Calculated properties

SnGeBi4Te8 (C2/m), sheet, 2 layers; rVV10; ionization energy 5.11 eV
K4NaCl5 (Immm); PBEsol; length of lattice vector a 4.305 angstrom; lattice parameter b 6.161 angstrom; unit-cell parameter c 21.70 angstrom; mass density 2.057 g/cm3; ⟨d_NN⟩ 3.013 angstrom; smallest interatomic separation 2.896 angstrom
Al3GaP2N2 (Cmc21); PBEsol (remark: doubtful: it includes the strain energy of another functional's geometry); heat of formation -0.79 eV per atom
CoNiCu2Al6 (P3m1), neutral V_{Al} center (next to 6 Al, 3 Co and 3 Cu), cell size N_atoms = 30; LDA; density of electronic states g(E) within roughly 0.4 eV on either side of the Fermi level 0.317 states/eV per atom
orthorhombic FeS2, Bi_{S} center, +2% biaxial strain in the (001) plane, 1/16 doping; TPSS (remark: doubtful: the moment doesn't fit the electron count, so bands are partly filled on this k-mesh); theoretical widest gap in the density of states around E_F 0.406 eV; theoretical gap between the highest occupied and lowest unoccupied levels 0.000 eV
ordered GaSe0.5S0.5 (R3m), freestanding sheet, layer count 3; LDA; theoretical band gap 1.18 eV
ordered Sn0.5Ge0.5Te (Pmn21), Bi_{Sn} center, Bi doping level: 25%; r2SCAN; density of electronic states g(E) within roughly 0.4 eV on either side of the Fermi level 0.199 states/eV per atom
EuGe2-type BaSi2; PBE; heat of formation -0.37 eV per atom [measured: BaSi2 (Pnma): formation enthalpy = -36.6 kcal/mol (298 K)]
AlGaPAs (Cm); GFN1-xTB (tight binding); average volume per atom 22.2 Å^3/atom
CoFe (Cmmm); WC; theoretical band gap 0.00 eV [measured: CoFe (phase not stated): band gap = 0 eV (metallic, no gap)]
ordered Hf0.25Zr0.75 (P63/mmc); PBEsol; length of lattice vector a 6.354 angstrom; unit-cell parameter c 5.090 angstrom; mass density 8.438 g/cm3; ⟨d_NN⟩ 3.134 angstrom; smallest interatomic separation 3.134 angstrom
(0001) Sc2O3 surface (R-3c), 9.4 Å slab; LDA; electron affinity χ 4.33 eV
ZrO2 (Pnma); HSEsol; theoretical band gap 5.89 eV [measured: ZrO2 (P21/c): band gap = 5.5 eV]
TiNb2CN2 (P-3m1), neutral V_{Ti} center, 24-atom simulation cell, with respect to the elemental phases; PET-OMAD-S (machine-learned potential); formation energy E_f 3.08 eV
MgCdZn2Se2S2 (Cm); LDA; average volume per atom 22.6 Å^3/atom
ordered Mg0.5Zn0.5Cl2 (C2/m); PBE+D3(BJ) (remark: doubtful); hole conductivity effective mass (directional harmonic mean) 1.360 m_e
ordered TaBr2.5Cl1.5 (Cm); PET-OMat-S+D3(BJ) (machine-learned potential); heat of formation -1.32 eV per atom
ZrSiO4 (C2); PBE; average volume per atom 23.7 Å^3/atom [measured: ZrSiO4 (I41/amd): volume = 10.90 Å³/atom (diffraction)]
Ni2PAs (C2/m), (010) surface, 5.2 Å film; r2SCAN; density of electronic states g(E) within roughly 0.2 eV on either side of the Fermi level 0.617 states/eV per atom
Mo6PtAl (Pm-3); PBEsol; density of electronic states g(E) within roughly 0.4 eV on either side of the Fermi level 0.653 states/eV per atom
RbAuO (I4/mmm), F_{O} center, F doping level: 25%; PBEsol; total magnetic moment per cell 1 μB; maximum spin magnetic moment on a single atom 0.143 μB
(001) B1 ZnO surface, 19.2 Å slab; PET-OMAD-S (machine-learned potential); γ_surf 0.68 J/m2
BaSrNb2O6 (Cmmm), neutral H_{i} center, cell size N_atoms = 30; PBEsol; largest host-atom relaxation distance 0.525 angstrom
PtRu2GaAl2 (Cmmm), (100) surface, 4.2 Å film; PBE; ⟨d_NN⟩ 2.597 angstrom; z_max − z_min of the slab's atomic positions 2.299 angstrom; smallest interatomic separation 2.577 angstrom